formula	symmetry	system	experiment	method	remark	result
Ag1 Au1 Co1 In1	#119	at p = 1.5 GPa	-	AM05	-	magnetic moment per atom 0.00 μB/atom
Bi2 O2 Se1	#139	-1.6% uniaxial strain parallel to [100]	unstrained Bi2 O2 Se1 (I4/mmm): hole mass = 2.41 m_e (single crystal, longitudinal, ARPES)	HLE17	-	reciprocal of the direction-averaged inverse hole effective mass 0.556 m0
Cd3ZnTe4	R3m	-	-	HSE06	-	calculated direct gap E_g,dir 1.545 eV
ZrIrSi	Pnma	-	band gap = 0 eV (C37 (Co2Si type), a metal, no gap)	BLYP	-	calculated electronic band gap 0.00 eV
rock-salt GeS	Fm-3m	at 2 GPa	GeS (amorphous) at ambient pressure: density = 3.31 g/cm³ (freshly precipitated powder)	r²SCAN+rVV10	-	lattice constant a 5.318 Å; crystallographic density D_x 4.623 g/cm^3; average nearest-neighbor distance ⟨d_NN⟩ 2.659 Å; avg. NN distance at the S site (6 neighbors) 2.659 Å
Ta3Nb	Cmcm	+1.12% shear strain between [001] and [100]	-	mBEEF	-	density of electronic states g(E) within roughly 0.2 eV on either side of the Fermi level 1.349 states/eV per atom
spinel ZnGa2O4	Fd-3m	+1.6% uniaxial strain along [001]	-	r2SCAN	-	cell volume per atom 10.4 Å3/atom
Nb2 V2 W1	#166	-	-	PBEsol	without LO-TO splitting	highest optical phonon frequency at Γ 253 1/cm
Pb4 S3 Se2 Sn1	#139	+2.4% equibiaxial strain in (110)	-	MACE-MPA-0 (machine-learned potential)	-	cell volume per atom 29.2 Å3/atom
C4 Hf1 Si3	#38	ordered, space group Pm	-	HSE06	-	cell volume per atom 11.6 Å3/atom
In2 Pb3 S3 Te3	#160	-	-	HSEsol	-	calculated electronic band gap 0.00 eV
C4 Cr1 Mo1 Si2	#156	-	-	PBEsol	-	crystallographic density D_x 4.771 g/cm^3; average nearest-neighbor distance ⟨d_NN⟩ 1.905 Å; lattice constant a 3.124 Å; lattice parameter c 20.77 Å; avg. NN distance at the Cr site (4 neighbors) 1.896 Å
Al1 Pt4 Zn3	#139	-	-	PBEsol	-	enthalpy of formation -0.70 eV/atom
Hf1 S2	#164	keeping the HfSe2 lattice	unstrained Hf1 S2 (P-3m1): band gap = 1.96 eV (indirect)	r²SCAN+rVV10	-	calculated electronic band gap 1.73 eV
CrAu7	P4/mmm	-	-	r2SCAN	-	cell volume per atom 17.3 Å3/atom
Cu6 Ge1	#166	keeping the Cu6Sn lattice	-	PBEsol	-	density of electronic states g(E) within roughly 0.2 eV on either side of the Fermi level 0.303 states/eV per atom
α-cristobalite SiO2	#92	[001]–[110] shear strain: +4.5%	unstrained SiO2 (P42/mnm): optical gap = 8.75 eV (single crystal, 290 K, optical absorption threshold)	rSCAN	-	calculated direct gap E_g,dir 6.258 eV
Al1 Ga2 N3	#36	-	-	PBEsol	-	cell volume per atom 11.1 Å3/atom
Bi4 Pt4 Ti3	#121	-	-	r2SCAN	-	enthalpy of formation -0.60 eV/atom
Cu2 Ta1 W3	#65	+3% uniaxial strain parallel to [010]	-	optB88-vdW	-	cell volume per atom 15.4 Å3/atom
CsNa2Bi	R-3m	-	-	HSEsol	-	calculated electronic band gap 0.41 eV
Cu1 O6 Y3	#2	-	-	MACE-MPA-0 (machine-learned potential)	-	G_Hill 55.72 GPa; E_VRH 147.9 GPa; ν (Hill average) 0.327; polycrystalline longitudinal sound velocity 6.399 km s⁻¹; polycrystalline transverse sound velocity 3.243 km s⁻¹; Θ_D (elastic) 456.1 K
Hf1 O6 Ta1 V2	#146	keeping the TiTaV2O6 lattice	-	r2SCAN	-	density of electronic states g(E) within roughly 0.2 eV on either side of the Fermi level 0.159 states/eV per atom; spin polarization around the Fermi energy -99.70 %; maximum site-projected spin moment 2.384 Bohr magnetons
Mo1 S4 Se4 Ti3	#156	keeping the MoSn3S4Se4 lattice	-	LDA	-	density of electronic states g(E) within roughly 0.4 eV on either side of the Fermi level 0.640 states/eV per atom
Cr3 Cu1	#65	-	-	MS-PBEl	-	density of electronic states g(E) within roughly 0.2 eV on either side of the Fermi level 0.766 states/eV per atom; mean Fermi speed 3.805 10⁵ m/s
C1 Cs1 N1	#160	-	C1 Cs1 N1 (Pm-3m): formation enthalpy = -121 kJ/mol (298.15 K)	LDA	-	enthalpy of formation -0.29 eV/atom
Ge1 O4 Si1	#65	keeping the SnSiO4 lattice	-	B1WC	-	calculated electronic band gap 2.93 eV
Rb3 Se1 Te3 V1	#160	-	-	LDA	-	cell volume per atom 36.1 Å3/atom
Ca1 Pb1 Sr1	#62	-	-	PBEsol	doubtful: the gap is so narrow that the bands may be inverted	effective mass of electrons 0.14 m0
As1 C2 Se1 Zr4	#187	-	-	r²SCAN+rVV10	-	enthalpy of formation -1.32 eV/atom
Cl6 K1 Rb1 Ti1	#82	-	-	r2SCAN	-	single-crystal elastic constant C33 22.91 GPa; single-crystal elastic constant C44 10.50 GPa; ν (Hill average) 0.275; polycrystalline longitudinal sound velocity 3.177 km s⁻¹; polycrystalline transverse sound velocity 1.769 km s⁻¹; Θ_D (elastic) 195.3 K
Cu1 Ir1 Ti2 Zr2	#123	-	-	WC	-	calculated electronic band gap 0.00 eV